Crystal, Symmetry, Case, experiment, Functional, Remark, Result
Ni2In-type Mn2Sn, "P6_3/mmc, hexagonal", -, -, RPBE, doubtful: it includes the strain energy of another functional's geometry, ΔHf 0.2 eV per atom
RbLaS2, "R-3m, rhombohedral", "(0001) biaxial strain, ε = -2%", "RbLaS2 (R-3m): band gap = 3.84 eV (doped, band edge in photoluminescence excitation)", HSE06@PBE, -, calculated band gap Eg 3.4 eV